DFT results

At the Stillinger-Weber (force field) level, 8H-SZn ((11-20) biaxial strain, ε = -2.4%) shows a volume of 19.4 Å³ per atom. Experimentally, unstrained SZn (8-layer polytype, P63mc) has a volume of 19.71 Å³/atom (diffraction).

At the rev-vdW-DF2 level, S4Te2VZr2 in Cm, No. 8 shows a volume of 24.3 Å³ per atom.